Computed values

tetragonal ZnPtPd2 (P4/mmm, No. 123) | PBEsol (remark: doubtful) | Fermi-surface average of v_F 3.661 10⁵ m/s
Ni2HfGe2 (I4/mmm) | SOGGA | density of states N(E) averaged over approximately E_F ± 0.2 eV 0.571 states/eV per atom | polarization-averaged intraband plasma energy 5.074 eV | ħω_p,ab 4.402 eV | c-axis unscreened plasma energy 6.202 eV | orientation-averaged ρλ product 10.50 10⁻¹⁶ Ω m² | basal-plane resistivity scaling figure of merit (ρ_0λ) 12.81 10⁻¹⁶ Ω m²
chalcopyrite zinc germanium dinitride | PBEsol on HSE06 bands+SOC | isotropic average of the electron mobility at T = 300 K 1119 cm² V⁻¹ s⁻¹ | 300 K electron mobility parallel to the basal plane 1086 cm² V⁻¹ s⁻¹ | electron mobility along the c axis at 300 K 1183 cm² V⁻¹ s⁻¹ | direction-averaged hole drift mobility at 300 K 96.12 cm² V⁻¹ s⁻¹ | hole mobility in the ab plane at 300 K 77.41 cm² V⁻¹ s⁻¹ | hole mobility parallel to c at T = 300 K 133.6 cm² V⁻¹ s⁻¹; vs experiment: ZnGeN2 (alloy, P63mc): electron mobility 17 cm²/(V s) (film, 295 K, Hall mobility, Hall effect); ZnGeN2 (phase not stated): electron mobility 17 cm²/(V s) (298 K, Hall mobility, highest among MOCVD films on sapphire, unintentional n-type 2e18-2e19 cm-3)
rhombohedral K4CdAs2 (R-3m, No. 166) | r2SCAN | ΔE_f -0.6 eV/atom
Pb4CdSTe4 (R-3m) | PBEsol (remark: doubtful) | ε_s 130
orthorhombic Ga2BP3 (Imm2, No. 44) | r2SCAN (remark: without LO-TO splitting) | highest optical phonon frequency at Γ 691 1/cm
orthorhombic In3NP2 (Imm2, No. 44) | PBEsol+D3(BJ) | ΔE_f -0.1 eV/atom
tetragonal HfScCu (I4mm, No. 107) | WC | ΔE_f -0.1 eV/atom
trigonal Hf2Ti2O (P-3m1, No. 164) | MACE-MPA-0 (machine-learned potential) | V/N 16 Å3/atom
trigonal RbAgHfF6 (P312, No. 149) | PBEsol | ε_s 7
rhombohedral GeSbSe3 (R-3, No. 148), with the lattice vectors of SiSbSe3 | HISS+SOC | calculated electronic band gap 0.5 eV
hexagonal TiAg2 (P6/mmm, No. 191) | LDA | ΔE_f 0.0 eV/atom